Formula, Space group, Case, Functional, Remark, Result, experiment
intermetallic Ag3CuRu2, No. 38, -, PBEsol, -, mass per unit volume 11.04 g/cc; avg. NN distance r_NN 2.603 Å; unit-cell edge length a 4.631 Å; unit cell dimension b 2.603 Å; lattice constant c 14.71 Å; mean distance between the ruthenium site and the 12 closest atoms 2.759 Å, -
Ta8Co, I4/mmm, "-3% biaxial strain in the (001) plane, other dimensions held", PBEsol+DMFT, -, largest paramagnetic-state d-shell local moment at long times 0.191 μB; largest equal-time local magnetic moment of any d shell 1.482 μB; m*/m_band 1.061, -
Rb2NaAuH6, I4/mmm, -, PET-MAD-S 1.6 (machine-learned potential), -, volume per atom 17.3 Å³ per atom, -
lithium silver antimonide Li2AgSb, No. 38, -, LDA, doubtful: it includes the strain energy of another functional's geometry, ΔE_f -0.11 eV atom⁻¹, -
FeCo3Ni4, Immm, -, PBEsol, -, ΔE_f -0.01 eV atom⁻¹, -
Pt2NiAl4, R-3m, -, PET-OMat-S (machine-learned potential), -, volume per atom 15.0 Å³ per atom, -
ordered Sr0.5Ca0.5Ti2O5, No. 1, "-3% biaxial strain in (100), no Poisson relaxation", HSE06, -, avg. NN distance r_NN 1.873 Å; smallest first-neighbour distance of titanium 1.773 Å; d_max from Ti to its first coordination shell 1.990 Å, -
MgScNO, No. 57, -, SevenNet-0 (machine-learned potential), -, lowest zone-center optical phonon frequency (negative if imaginary) 109.4 cm⁻¹, -
La2Au6Tl, P-3m1, -, HSE06, -, ΔE_f -0.57 eV atom⁻¹, -
intermetallic Ti2NiZn5, No. 139, (110)-plane biaxial strain: -1%, HSE06, -, density of states within about 0.2 eV of the Fermi energy 0.476 states/eV per atom; energy relative to the unstrained structure 0.998 meV atom⁻¹; average of the two in-plane principal stresses (tension taken as positive) -1.063 GPa, -
intermetallic Ir2Ni3, No. 139, -, PET-OMat-S (machine-learned potential), -, volume per atom 12.4 Å³ per atom, -
strontium aluminum niobate, No. 225, "+3.6% [111] uniaxial strain, lateral dimensions fixed", HSE06, -, average electron effective mass 0.91 m₀, -
ZrTaSe2Te2, No. 164, at 0.5 gigapascals, HSE06+D3(BJ), -, volume per atom 23.5 Å³ per atom, -
intermetallic SrCa3Pt2Pd, No. 166, "R-3m configuration, 50% heteroatomic pairs", HISS, doubtful: it includes the strain energy of another functional's geometry, energy measured from that of the R3m ordering with an unlike-pair fraction of 50% 0.307 meV atom⁻¹, -
CuCrTe2, R-3m, at 8 GPa, TM, -, density of states within about 0.2 eV of the Fermi energy 0.360 states/eV per atom; Fermi velocity averaged over the Fermi surface 5.230 10⁵ m/s; degree of spin polarisation around E_F -32.79 %; maximum local spin moment 2.334 μB, -
lead metastannate, No. 12, -, revPBE0, -, theoretical smallest direct gap 3.901 eV, "PbSnO3 (Fd-3m): band gap = 2.8 eV (powder, UV-vis diffuse reflectance)"
Hf2OCl5, No. 139, -, HSE06, -, density of states within about 0.2 eV of the Fermi energy 0.246 states/eV per atom, -
calcium tungsten sulfide CaWS4, No. 13, -, HSE06, -, average distance from the S site to the atoms in its nearest-neighbour shell 2.574 Å, -
intermetallic Hf2Mn2Zn, No. 71, -, PBEsol, -, reflectivity at 589 nm 57.32 %; refractive index at 589 nm 2.815; extinction coefficient at 589 nm 3.439; refractive index at 193 nm 1.232; extinction coefficient at 193 nm 2.047, -
ReNiSn, F-43m, -, PBEsol, without LO-TO splitting, highest Γ-point phonon frequency 238 cm⁻¹, -
VSnS2Se2, Pm, +3% biaxial strain in the (100) plane, rev-vdW-DF2, -, density of states within about 0.2 eV of the Fermi energy 0.513 states/eV per atom; degree of spin polarisation around E_F 25.53 %; maximum local spin moment 0.684 μB; energy relative to the unstrained structure 13.35 meV atom⁻¹; average of the two in-plane principal stresses (tension taken as positive) 3.168 GPa, -
In4GaB2N7, No. 44, -, LDA, doubtful: it includes the strain energy of another functional's geometry, ΔE_f -0.46 eV atom⁻¹, -
zirconium vanadium nitride Zr4VN5, No. 166, -, WC, -, theoretical band-gap energy 0.00 eV, -
Mg6S2Se3Te, No. 6, -, LDA, -, average electron effective mass 0.19 m₀, -
GaAl2C, P63/mmc, -, r2SCAN+D4, -, density of states within about 0.2 eV of the Fermi energy 0.179 states/eV per atom, -
WAlO4, Immm, -, PBEsol, -, density of states within about 0.4 eV of the Fermi energy 0.347 states/eV per atom, -
Ni2Cu, P-3m1, "+1.5% biaxial strain in the (0001) plane, other dimensions held", revTPSS, -, net spin moment 0.33 μB/atom, -
lead(II) sulfide, No. 186, (0001)-plane biaxial strain: -1%, HSE06, -, theoretical smallest direct gap 0.864 eV, "unstrained PbS (rocksalt, Fm-3m): smallest direct gap = 0.41 eV (300 K, direct)"
C4H5NO4Te, No. 2, -, HSE06+D3(BJ), doubtful: it relaxed to a cell whose proportions differ from the given one's by over 8%, theoretical band-gap energy 3.34 eV, -
C14H14N4O6, No. 2, at 3 gigapascals, r2SCAN+D3(BJ), -, unit-cell edge length a 3.390 Å; unit cell dimension b 7.251 Å; lattice constant c 12.18 Å; mass per unit volume 1.882 g/cc; avg. NN distance r_NN 1.131 Å; smallest first-neighbour distance of hydrogen 1.017 Å, "C14H14N4O6 (P-1): a = 3.671, b = 7.603, c = 12.478 Å (single crystal, 100 K, single-crystal X-ray diffraction, on the paper's own axes)"
Co2FeGa, Fm-3m, -, HSE06, -, net spin moment 1.46 μB/atom, saturation moment per atom = 1.292 μB
V6NiP, P3, -, PBEsol, -, longitudinal wave velocity of the polycrystalline aggregate 7.330 km s⁻¹; polycrystalline shear wave velocity 3.989 km s⁻¹; Debye temperature (elastic) 576.8 K, -